An isolated sheet of hexagonal MoPI (space group P63mc) (4-layer-thick film) was studied in r2SCAN (remark: doubtful), where its work function equals 3.4 eV.
Within PBEsol, the (010) surface of Cu2PdSn (space group P21/m) (4.4 Å film) is found to have a work function of 4.6 eV.
orthorhombic AgInCuSn(100) surface (space group Pmn21) (d_slab = 4.1 Å) was studied in PBEsol, where its work function equals 4.3 eV.
rhombohedral Lu2PBi(11-20) surface (space group R-3m) (d_slab = 6.0 Å) was studied in PBEsol, where its work function equals 4.1 eV.
Within PBE, trigonal RhRu2(0001) surface (space group P-3m1) (d_slab = 13.2 Å) is found to have a work function of 5.2 eV.
An isolated sheet of orthorhombic CuAlSe2 (space group Amm2) (1-layer) was studied in LDA+SOC (remark: doubtful), where its work function equals 4.7 eV.
Within PBEsol, tetragonal NiS(101) surface (space group P42/mmc) (d_slab = 14.2 Å) is found to have a work function of 5.5 eV.
In the lab, WTe2 (Pmn21) shows a work function of 4.9 eV ((001) face, laser ARPES). Within PBE, a sheet of WTe2 (space group Pmn21) (2 layers) is found to have a work function of 4.3 eV.
Within r2SCAN, monoclinic FePdSi2(100) surface (space group P21) (d_slab = 13.9 Å) (remark: doubtful) is found to have a work function of 4.5 eV.
Within PBE, the (100) surface of Cu2Zn (space group C2/m) (7.9 Å film) is found to have a work function of 4.2 eV.
Within optB88-vdW, monoclinic ordered Hf0.5Ti0.5NbC2(010) surface (space group C2/m) (d_slab = 4.7 Å) is found to have a work function of 4.1 eV.
In experiments on Sn (β (white), I41/amd), the work function is 4.42 eV (photoelectric). β-Sn(110) surface (space group I41/amd) (d_slab = 8.4 Å) was studied in PBEsol, where its work function equals 4.4 eV.